{"compound": "LiNaNbS6Sb", "space_group": "R3, no. 146", "system": "+4.5% strain along [0001], no Poisson relaxation", "method": "HSE06@PBE", "calculated band gap E_g [eV]": 1.34}
{"compound": "ordered In0.5Ga0.5Sb", "space_group": "P3m1, no. 156", "method": "DFT (LDA)", "calculated band gap E_g [eV]": 0.00, "experiment": "In0.5Ga0.5Sb (alloy, F-43m): band gap = 0.34 eV"}
{"compound": "HfO2PbS", "space_group": "P4/mmm, no. 123", "method": "LAK", "calculated band gap E_g [eV]": 2.13}
{"compound": "Ga2InO6Sc", "space_group": "R3, no. 146", "system": "-3% isotropic strain within the (0001) plane", "method": "rev-vdW-DF2", "calculated band gap E_g [eV]": 3.11}
{"compound": "Al2As5Ga4Sb", "space_group": "Pm, no. 6", "method": "DFT-HSE06", "calculated band gap E_g [eV]": 1.08}
{"compound": "BiInSe3", "system": "sheet, +2.4% uniaxial strain in its plane, at right angles to a shortest lattice vector", "method": "HSE06@PBE", "calculated band gap E_g [eV]": 1.22}
{"compound": "Al2GaN3", "space_group": "Cm, no. 8", "system": "Cm ordering, 44% unlike pairs", "method": "DFT-PBEsol", "calculated band gap E_g [eV]": 3.27, "experiment": "Al2GaN3 (alloy, P63mc): band gap = 4.87 eV (film, optical transmittance and reflectance)"}
{"compound": "TiSnSSe3", "system": "sheet, +2% uniaxial strain along a shortest lattice vector", "method": "DFT-HSE06", "calculated band gap E_g [eV]": 0.00}
{"compound": "Nb2O10TaV", "space_group": "Pm, no. 6", "system": "under 4 GPa", "method": "DFT-PBEsol", "calculated band gap E_g [eV]": 1.61}
{"compound": "ordered Ge0.5Si0.5O2", "space_group": "I-4, no. 82", "method": "DFT-PBE", "calculated band gap E_g [eV]": 4.83}
{"compound": "Al3FeGaNi3", "space_group": "P4mm, no. 99", "method": "WC", "calculated band gap E_g [eV]": 0.00}
{"compound": "ordered GaSe0.25S0.75", "space_group": "P3m1, no. 156", "system": "+1.5% isotropic strain within the (0001) plane", "method": "GW (G0W0@PBE)", "calculated band gap E_g [eV]": 2.05}
{"compound": "InAlAsBi", "space_group": "Pmm2", "system": "on the lattice of InAlAsSb", "method": "DFT-HSE06", "remark": "doubtful: the step to a band edge, which was taken from another method's bands, may not hold here", "calculated band gap E_g [eV]": 0.00}
{"compound": "SrMgOS", "space_group": "R3m", "system": "at 4 GPa", "method": "LAK", "calculated band gap E_g [eV]": 3.35}
{"compound": "Ca2ZrSnO6", "space_group": "P4/mmm", "method": "HSE06@PBE", "calculated band gap E_g [eV]": 5.45}
{"compound": "ordered KTa0.5Nb0.5O3", "space_group": "P4/mmm, no. 123", "system": "+1% isotropic strain within the (110) plane", "method": "DFT-PBE", "calculated band gap E_g [eV]": 1.58, "experiment": "unstrained KTa0.5Nb0.5O3 (alloy): band gap = 3.6 eV"}
{"compound": "Na4SrSe2F2", "space_group": "P4/mmm", "method": "HSE06@PBE", "calculated band gap E_g [eV]": 2.29}
{"compound": "ordered Mn3Si0.5Sn0.5C", "space_group": "P4/mmm, no. 123", "method": "DFT-PBEsol", "calculated band gap E_g [eV]": 0.00}
{"compound": "ordered RbSn0.5Ge0.5I3", "space_group": "P4/mmm, no. 123", "method": "DFT-HSE06", "calculated band gap E_g [eV]": 0.18}
{"compound": "L12 TaCo3", "space_group": "Pm-3m", "system": "at 4.5 GPa", "method": "DFT-PBEsol", "calculated band gap E_g [eV]": 0.00}
{"compound": "cubic Laves phase yttrium dialuminide", "system": "under 1 GPa", "method": "WC", "calculated band gap E_g [eV]": 0.00, "experiment": "YAl2 (Fd-3m) at ambient pressure: band gap = 0 eV (a metal, no gap)"}
{"compound": "Al4CaPbSe8", "space_group": "P422, no. 89", "method": "HSE06@PBE", "calculated band gap E_g [eV]": 3.29}
{"compound": "BaO6PbSn2", "space_group": "Pmm2, no. 25", "system": "+2% isotropic strain within the (100) plane", "method": "HSE06@PBE", "calculated band gap E_g [eV]": 1.86}
{"compound": "ordered Al0.75Sc0.25N", "space_group": "P-43m, no. 215", "method": "B3LYP", "calculated band gap E_g [eV]": 5.04}
{"compound": "ordered Mg0.5Cd0.5PbO2", "space_group": "Pm, no. 6", "method": "HSE06@PBE", "calculated band gap E_g [eV]": 2.96}
{"compound": "ordered Mg0.375Cd0.125Zn0.5O", "space_group": "Pm, no. 6", "method": "PBE+D3(BJ)", "calculated band gap E_g [eV]": 1.34}
{"compound": "ordered In0.5Ga0.5P", "space_group": "Pmn2_1, no. 31", "system": "under biaxial strain of -2.25% in the (001) plane, other dimensions fixed", "method": "optB88-vdW", "calculated band gap E_g [eV]": 0.92, "experiment": "unstrained In0.5Ga0.5P (alloy, F-43m): band gap = 1.9 eV (298 K, direct, disordered, lattice-matched to GaAs, spectroscopic ellipsometry)"}
{"compound": "cadmium dibromide", "system": "sheet, both in-plane lattice constants changed by +0.75%", "method": "DFT-r2SCAN", "calculated band gap E_g [eV]": 3.95}
{"compound": "ordered Ga0.75Al0.25P0.5As0.5", "space_group": "Cm, no. 8", "system": "+1.5% strain along [001], no Poisson relaxation", "method": "HSEsol", "calculated band gap E_g [eV]": 1.66}
{"compound": "Pb2TiSnO6", "space_group": "P4/mmm", "system": "at 4 GPa", "method": "GLLB-SC", "calculated band gap E_g [eV]": 4.16}
{"compound": "cadmium monosulfide", "space_group": "P6_3mc, no. 186", "system": "under 1.5 GPa", "method": "DFT-PBEsol", "calculated band gap E_g [eV]": 0.95, "experiment": "CdS (phase not stated) at ambient pressure: band gap = 2.4 eV (bulk crystal)"}
{"compound": "ordered W0.25Mo0.75C", "space_group": "Imm2, no. 44", "system": "+3% shear deformation between [001] and [010]", "method": "DFT-PBEsol", "calculated band gap E_g [eV]": 0.00}